First-principles data

NaBa7Nd4Zn24 (Cm) by r2SCAN meta-GGA -> cell volume per atom 24.7 A^3/atom
As₂O₃ (P2/c) by DFT (PBE) -> cell volume per atom 14.6 A^3/atom [observed: As2O3 (P21/c): volume 15.41 Å³/atom (diffraction)]